antiferrodistortive SrTiO3, strained +2.4% in shear between [110] and [001] by r²SCAN (remark: without LO-TO splitting) → maximum zone-center phonon frequency (no LO-TO splitting) 833 cm-1; vs lab value: unstrained SrTiO3 (cubic perovskite, Pm-3m): highest zone-centre phonon 546 cm⁻¹ (earlier experimental reports)
rocksalt GaN (Fm-3m, no. 225) by LDA (remark: without LO-TO splitting) → maximum zone-center phonon frequency (no LO-TO splitting) 261 cm-1; vs lab value: GaN (F-43m): highest zone-centre phonon 552 cm⁻¹
ordered W0.75Mo0.25 (Pm-3n, no. 223) by r²SCAN (remark: without LO-TO splitting) → maximum zone-center phonon frequency (no LO-TO splitting) 249 cm-1
Ni2PdS4 (Cmmm, no. 65) by r²SCAN (remark: without LO-TO splitting) → maximum zone-center phonon frequency (no LO-TO splitting) 332 cm-1
PbMgZn2Se2Te2 (Cm, no. 8), constrained to the PbZn2CdSe2Te2 lattice by HSE06 (remark: doubtful: this method may have relaxed the cell to another structure than the given one; without LO-TO splitting) → maximum zone-center phonon frequency (no LO-TO splitting) 309 cm-1
MgPbSSe (P4/mmm, no. 123) by r²SCAN (remark: without LO-TO splitting) → maximum zone-center phonon frequency (no LO-TO splitting) 188 cm-1
VBiO5 (C2/c, no. 15), biaxially strained by +1.5% in the (001) plane, cell otherwise fixed by PBEsol (remark: without LO-TO splitting) → maximum zone-center phonon frequency (no LO-TO splitting) 872 cm-1
HfTi2V6Mn3 (Immm, no. 71) by PBEsol (remark: without LO-TO splitting) → maximum zone-center phonon frequency (no LO-TO splitting) 309 cm-1